[optB88-vdW] Ta in Im-3m, +4.5% biaxial strain in the (110) plane: volume = 19 Å³ per atom [experimental value: unstrained Ta (Im-3m): volume 18.06 Å³/atom (diffraction)]